HSE run on orthorhombic BaAg2SiS4 (space group I222, orthorhombic) finished: calculated band gap = 2.0 eV; vs measured: BaAg2SiS4 (I-42m): band gap 2.32 eV (powder, diffuse reflectance)
r²SCAN run on (401)-oriented monoclinic Mg7Pd2Ga2 surface (space group C2/m, monoclinic) finished: surface energy = 0.8 J/m²
r²SCAN run on orthorhombic TcPt2 (space group Immm, orthorhombic) finished: bulk modulus = 287 GPa
r²SCAN run on Ca2Au6Ge3 (space group P-62m), (21-30) surface (remark: perhaps lowered by a distortion) finished: surface energy = 0.8 J/m²
r²SCAN run on tetragonal Ag6ZnGa (space group P4/mmm, tetragonal) finished: volume = 17 Å³ per atom
r²SCAN run on rhombohedral ScZrCN (space group R3m, rhombohedral) finished: volume = 12 Å³ per atom
HSE run on CuGePS (space group R3m) finished: volume = 19 Å³ per atom
r²SCAN run on (01-12)-oriented trigonal W2Al surface (space group P-3m1, trigonal) finished: work function = 4.5 eV
r²SCAN run on Cu2MgSnSe4 (space group I-4) finished: density = 5.07 g/cm³, energy above competing phases = 23 meV/atom, cohesive energy = 3.47 eV/atom; vs measured: Cu2MgSnSe4 (tetragonal, I-42m): density 5.197 g/cm³ (X-ray density)
r²SCAN run on hexagonal UPtAl (space group P-62m, hexagonal), face: (0 0 1) finished: surface energy of the lowest termination of (001) = 1.60 J/m², work function of the lowest termination of (001) = 3.10 eV
r2SCAN+U run on zircon-type LuCrO4 finished: volume = 13 Å³ per atom; vs measured: volume 12.76 Å³/atom (diffraction)
r2SCAN+rVV10 run on B2 IrAl (space group Pm-3m, cubic) finished: shear modulus = 135 GPa, Young's modulus = 344 GPa
r2SCAN+rVV10 run on tetragonal Cd4TeS3 (space group I-42m, tetragonal) finished: volume = 27 Å³ per atom
the study of adsorption in HSE06 (starting from r2SCAN+rVV10's structures) run on In2ZrSe3 (space group P21/m), (10-1) surface finished: adsorption energy of S by HSE06 = 0.08 eV
a search for hops corrected in HSE06 (with a learned potential, which alone relaxed some or all structures) run on monoclinic SmNbO4 (space group C2/c, monoclinic) (remark: here with no correction for the supercell's size) finished: migration barrier for O by vacancies along the easiest path, by HSE06 = 0.71 eV
r²SCAN run on Mg2IrGa3 (space group P63/mmc) finished: density = 7.63 g/cm³, energy above competing phases = 14 meV/atom, cohesive energy = 3.58 eV/atom, states at Fermi level = 0.33 per eV per atom